First-principles data

According to HSE06, ScBi₂FeO₆ (space group No. 146) (+1.5% (0001) biaxial strain) (remark: not the ground state) has a magnetic moment per atom of 0.5 μ_B/atom.

According to LDA, Nb₂WMoSe₈ (space group No. 25) has a DOS near EF (about ±0.4 eV) of 0.542 states/eV per atom.

At the PBEsol level, Nb₃NiSi₄ (space group No. 6) shows a DOS near EF (about ±0.2 eV) of 0.495 states/eV per atom.

According to PET-OMat-S (machine-learned potential), TiMo (space group No. 221) has an energy relative to the C2/m phase of -107.7 meV atom⁻¹.

At the MACE-MPA-0 (machine-learned potential) level, ZrSiN₂O (space group No. 8) shows a cell volume per atom of 15 Å^3/atom.

According to PBEsol, Cd₄Hg₂SeS₅ (space group No. 156) (+3% (11-20) biaxial strain) has an E(ε) − E(0) of 12.33 meV atom⁻¹ and a half-trace of the in-plane stress tensor (compression negative) of 2.551 GPa.

According to r2SCAN+rVV10, GeSb₂Te₄ (space group No. 160) has a unit cell dimension a of 4.247 Å, a cell length c of 42.01 Å, a ρ of 6.273 g/cc and a mean nearest-neighbour distance of 2.970 Å. Measurements on GeSb2Te4 (stable, layered, R-3m) find a density of 6.467 g/cm³ (calculated from lattice parameters).

According to r²SCAN, LiNiO₂ (space group No. 123) (+1.5% (110) biaxial strain) has a DOS near EF (about ±0.2 eV) of 0.368 states/eV per atom, an average band velocity magnitude at EF of 3.805 10⁵ m/s, a spin polarization near the Fermi level of -11.80 % and a largest atomic spin magnetic moment of 1.339 Bohr magnetons.

According to MACE-MPA-0+D3(BJ) (machine-learned potential), Hf₂TiS₃Se₃ (space group No. 156) has a ΔEf of -1.4 eV per atom.

At the r²SCAN level, Ba₂ZrTiO₆ (space group No. 25) shows a theoretical E_gap of 2.7 eV. Measurements on Ba2ZrTiO6 (alloy, Pm-3m) find a band gap of 3.3 eV (diffuse reflectance).

At the rev-vdW-DF2 level, Bi₂SeTe₂ (space group No. 160) shows a ρ of 7.653 g/cc, a mean nearest-neighbour distance of 3.043 Å, a unit cell dimension a of 4.346 Å, a cell length c of 29.94 Å and an average distance from the Bi site to its 6 nearest neighbors of 3.129 Å. Experimentally, Bi2SeTe2 (kawazulite, R-3m) has a density of 8.08 g/cm³ (calculated from X-ray cell).

At the PBE level, ZrCoH₃ (space group No. 63) shows a magnetic moment per atom of 0.1 μ_B/atom.